r2SCAN gives TaNSe (space group #14) (-0.8% uniaxial deformation along [010]) a cell parameter a of 5.595 Å, a length of lattice vector b of 5.686 Å, a lattice parameter c of 5.574 Å, a calculated density of 10.38 g/cm3, a ⟨d$_{NN}$⟩ of 2.259 Å and a shortest bond length from Se to its first coordination sphere of 2.616 Å. PBE predicts that TiSi$_2$TaC$_4$ (space group #156) has a cell parameter a of 3.210 Å, a lattice parameter c of 10.92 Å, a calculated density of 5.677 g/cm3, a ⟨d$_{NN}$⟩ of 1.954 Å, a shortest bond length from Ti to its first coordination sphere of 2.002 Å and a maximum distance from Ti to its first-shell neighbors of 2.122 Å. PBEsol predicts that ordered Ta$_{1.5}$Nb$_{0.5}$O$_5$ (space group #38) (under 4.5 GPa pressure) has a cell parameter a of 7.024 Å, a length of lattice vector b of 7.016 Å, a lattice parameter c of 9.259 Å, a calculated density of 5.792 g/cm3, a ⟨d$_{NN}$⟩ of 1.853 Å and a shortest bond length from Nb to its first coordination sphere of 1.843 Å. PBEsol predicts that YSc$_2$In$_2$N$_5$ (space group #166) has a cell parameter a of 3.295 Å, a lattice parameter c of 39.32 Å, a calculated density of 6.449 g/cm3 and a ⟨d$_{NN}$⟩ of 2.297 Å. LDA predicts that MnSe (space group #119) (biaxially strained by +1% in the (110) plane) has a cell parameter a of 3.965 Å, a lattice parameter c of 5.493 Å, a calculated density of 5.153 g/cm3, a ⟨d$_{NN}$⟩ of 2.411 Å, a shortest bond length from Se to its first coordination sphere of 2.411 Å and a maximum distance from Se to its first-shell neighbors of 2.411 Å. Experiment gives unstrained MnSe (cubic, Fm-3m) a density of 5.35 g/cm³. rVV10 gives MoReTe$_4$ (space group #187) a cell parameter a of 3.672 Å, a lattice parameter c of 13.88 Å, a calculated density of 8.118 g/cm3 and a ⟨d$_{NN}$⟩ of 2.758 Å. PBE gives ordered Hf$_{0.5}$Zr$_{0.5}$O$_2$ (space group #59) a cell parameter a of 3.608 Å, a length of lattice vector b of 3.608 Å, a lattice parameter c of 10.49 Å, a calculated density of 8.113 g/cm3, a ⟨d$_{NN}$⟩ of 2.076 Å and a shortest bond length from Zr to its first coordination sphere of 2.075 Å. PBEsol gives Hf$_2$WTiO$_8$ (space group #35) a cell parameter a of 6.675 Å, a length of lattice vector b of 6.751 Å, a lattice parameter c of 6.187 Å, a calculated density of 8.537 g/cm3, a ⟨d$_{NN}$⟩ of 1.998 Å and a shortest bond length from Hf to its first coordination sphere of 2.048 Å. PBE predicts that ordered Sn$_{0.5}$Ge$_{0.5}$Se$_2$ (space group #82) (biaxially strained by +1.5% in the (001) plane) has a cell parameter a of 6.284 Å, a lattice parameter c of 9.870 Å, a calculated density of 4.322 g/cm3, a ⟨d$_{NN}$⟩ of 2.427 Å, a shortest bond length from Sn to its first coordination sphere of 2.588 Å and a maximum distance from Sn to its first-shell neighbors of 2.588 Å. PBE+D3(BJ) predicts that Bi$_2$Te$_3$ (space group #166) (biaxially strained by +1% in the (0001) plane) has a cell parameter a of 4.431 Å, a lattice parameter c of 29.93 Å, a calculated density of 7.838 g/cm3, a ⟨d$_{NN}$⟩ of 3.113 Å, a shortest bond length from Bi to its first coordination sphere of 3.078 Å and a maximum distance from Bi to its first-shell neighbors of 3.250 Å. Experiment gives unstrained Bi2Te3 (R-3m) a density of 7.8587 g/cm³ (slightly Bi-rich). Experiment gives unstrained Bi2Te3 (rhombohedral alpha, R-3m) a = 4.383 Å (hexagonal setting). PBE+D3(BJ) gives ordered W$_{0.75}$Mo$_{0.25}$S$_2$ (space group #25) (biaxially strained by -1.2% in the (010) plane) a cell parameter a of 3.114 Å, a length of lattice vector b of 12.16 Å, a lattice parameter c of 5.394 Å, a calculated density of 7.348 g/cm3, a ⟨d$_{NN}$⟩ of 2.397 Å and a shortest bond length from Mo to its first coordination sphere of 2.394 Å. PBEsol predicts that Y$_2$Re$_4$SiGeC$_2$ (space group #38) (biaxially strained by -1.6% in the (001) plane) has a cell parameter a of 7.198 Å, a length of lattice vector b of 3.873 Å, a lattice parameter c of 10.98 Å, a calculated density of 11.36 g/cm3, a ⟨d$_{NN}$⟩ of 2.190 Å and a shortest bond length from Ge to its first coordination sphere of 2.488 Å. PBEsol predicts that Ba$_2$HfZrO$_6$ (space group #123) (-0.5% uniaxial deformation along [110]) has a cell parameter a of 4.157 Å, a lattice parameter c of 8.337 Å, a calculated density of 7.380 g/cm3, a ⟨d$_{NN}$⟩ of 2.246 Å, a shortest bond length from Ba to its first coordination sphere of 2.930 Å and a maximum distance from Ba to its first-shell neighbors of 2.950 Å. PBE predicts that KCrSe$_2$ (space group #166) has a cell parameter a of 3.860 Å, a lattice parameter c of 22.24 Å, a calculated density of 4.323 g/cm3, a ⟨d$_{NN}$⟩ of 2.759 Å, a shortest bond length from Se to its first coordination sphere of 2.589 Å and a maximum distance from Se to its first-shell neighbors of 2.589 Å. Measurements on it find a = 3.806, c = 22.222 Å (295 K, powder X-ray diffraction). r2SCAN gives TaNbW$_2$O$_8$ (space group #6) (+1% uniaxial deformation along [001]) a cell parameter a of 4.929 Å, a length of lattice vector b of 2.765 Å, a lattice parameter c of 10.04 Å, a calculated density of 9.341 g/cm3, a ⟨d$_{NN}$⟩ of 1.983 Å and a shortest bond length from Nb to its first coordination sphere of 2.015 Å. PBEsol gives Al4PAs3 (space group Cm) (-2.25% biaxial strain in the (001) plane) a cell parameter a of 14.42 Å, a length of lattice vector b of 3.882 Å, a lattice parameter c of 6.927 Å, a calculated density of 3.482 g/cm3, a ⟨d$_{NN}$⟩ of 2.395 Å and a shortest bond length from As to its first coordination sphere of 2.414 Å. PBE gives CoAgZn$_2$ (space group #123) (biaxially strained by -1% in the (001) plane) a cell parameter a of 2.836 Å, a lattice parameter c of 6.942 Å, a calculated density of 8.852 g/cm3, a ⟨d$_{NN}$⟩ of 2.577 Å, a shortest bond length from Zn to its first coordination sphere of 2.495 Å and a maximum distance from Zn to its first-shell neighbors of 2.969 Å. PBEsol gives Mg$_2$InPO$_2$ (space group #139) a cell parameter a of 3.864 Å, a lattice parameter c of 11.58 Å, a calculated density of 4.350 g/cm3 and a ⟨d$_{NN}$⟩ of 2.185 Å. PBE gives KBaHfBiO$_6$ (space group #216) (under 12 GPa pressure) a cell parameter a of 8.215 Å, a calculated density of 7.905 g/cm3, a ⟨d$_{NN}$⟩ of 2.215 Å and a mean Hf-site bond distance (CN = 6) of 2.040 Å. PBE+U predicts that GdTlIn$_8$Se$_6$ (space group #87) has a cell parameter a of 8.709 Å and a lattice parameter c of 12.50 Å. PBE gives MoPt$_2$ (space group #71) (biaxially strained by +1.2% in the (001) plane) a cell parameter a of 2.813 Å, a length of lattice vector b of 4.021 Å, a lattice parameter c of 8.293 Å, a calculated density of 17.21 g/cm3, a ⟨d$_{NN}$⟩ of 2.741 Å and a shortest bond length from Pt to its first coordination sphere of 2.717 Å. In the lab, MoPt2 (Immm) shows a = 2.765, b = 3.938, c = 8.296 Å (diffraction, on the paper's own axes). PBEsol predicts that LaFeSi (space group #129) (-4.5% uniaxial deformation along [001]) has a cell parameter a of 4.076 Å, a lattice parameter c of 6.705 Å, a calculated density of 6.644 g/cm3, a ⟨d$_{NN}$⟩ of 2.528 Å, a shortest bond length from La to its first coordination sphere of 2.957 Å and a maximum distance from La to its first-shell neighbors of 3.237 Å. Measurements on unstrained LaFeSi (Cu2Sb type, P4/nmm) find a = 4.052, c = 7.179 Å. LDA predicts that GeSi3C3Sn (space group Pm) (-0.8% biaxial strain in the (010) plane) has a cell parameter a of 5.586 Å, a length of lattice vector b of 3.323 Å, a lattice parameter c of 5.808 Å, a calculated density of 4.800 g/cm3, a ⟨d$_{NN}$⟩ of 1.959 Å and a shortest bond length from Ge to its first coordination sphere of 2.261 Å. PBE gives AlIn2N3 (space group P-3m1) a cell parameter a of 3.179 Å, a lattice parameter c of 7.877 Å, a calculated density of 7.194 g/cm3 and a ⟨d$_{NN}$⟩ of 2.222 Å. r2SCAN predicts that Mg3Cu2O4Cl2 (space group I4/mmm) (at 12 GPa) has a cell parameter a of 3.686 Å, a lattice parameter c of 18.16 Å, a calculated density of 4.508 g/cm3, a ⟨d$_{NN}$⟩ of 2.092 Å, a shortest bond length from Mg to its first coordination sphere of 2.265 Å and a maximum distance from Mg to its first-shell neighbors of 2.314 Å. PBE+D3(BJ) predicts that TaReS$_2$Te$_2$ (space group #156) (biaxially strained by +1.5% in the (0001) plane) has a cell parameter a of 3.445 Å, a lattice parameter c of 12.44 Å, a calculated density of 8.918 g/cm3, a ⟨d$_{NN}$⟩ of 2.540 Å, a shortest bond length from Ta to its first coordination sphere of 2.473 Å and a maximum distance from Ta to its first-shell neighbors of 2.777 Å. PBEsol gives Cu$_2$InScO$_4$ (space group #164) a cell parameter a of 3.256 Å, a lattice parameter c of 11.44 Å, a calculated density of 5.546 g/cm3 and a ⟨d$_{NN}$⟩ of 1.900 Å. PBE+D3(BJ) predicts that HfSiTe (space group #129) has a cell parameter a of 3.648 Å, a lattice parameter c of 9.360 Å, a calculated density of 8.912 g/cm3 and a ⟨d$_{NN}$⟩ of 2.746 Å. In experiments on HfSiTe (P4/nmm), a = 3.67, c = 9.73 Å and the density is 8.47 g/cm³ (calculated from lattice parameters). PBE gives D022-TiGa3 (space group I4/mmm) (-2% uniaxial strain along [110]) a cell parameter a of 3.767 Å, a lattice parameter c of 8.853 Å, a calculated density of 6.797 g/cm3, a ⟨d$_{NN}$⟩ of 2.635 Å, a shortest bond length from Ti to its first coordination sphere of 2.635 Å and a maximum distance from Ti to its first-shell neighbors of 2.906 Å. Experiment gives unstrained TiGa3 (TiAl3 type (DO22), I4/mmm) a = 3.79 Å. r2SCAN predicts that ZrMo$_3$C$_2$N$_2$ (space group #164) (biaxially strained by +2% in the (11$\bar{2}$0) plane) has a cell parameter a of 2.992 Å, a lattice parameter c of 11.80 Å, a calculated density of 7.965 g/cm3, a ⟨d$_{NN}$⟩ of 2.198 Å, a shortest bond length from C to its first coordination sphere of 2.153 Å and a maximum distance from C to its first-shell neighbors of 2.419 Å. LDA predicts that ordered Ta$_{0.5}$Nb$_{0.5}$C (space group #174) (biaxially strained by +1.5% in the (0001) plane) has a cell parameter a of 5.308 Å, a lattice parameter c of 5.887 Å, a calculated density of 10.33 g/cm3, a ⟨d$_{NN}$⟩ of 2.146 Å, a shortest bond length from Nb to its first coordination sphere of 2.179 Å and a maximum distance from Nb to its first-shell neighbors of 2.202 Å. PBE predicts that CoAl (space group #12) (biaxially strained by +1% in the (010) plane) has a cell parameter a of 8.559 Å, a length of lattice vector b of 3.833 Å, a lattice parameter c of 5.005 Å, a calculated density of 5.796 g/cm3, a ⟨d$_{NN}$⟩ of 2.431 Å and a shortest bond length from Co to its first coordination sphere of 2.409 Å. As measured, unstrained CoAl (Pm-3m) has a density of 6.04 g/cm³ (given as specific gravity).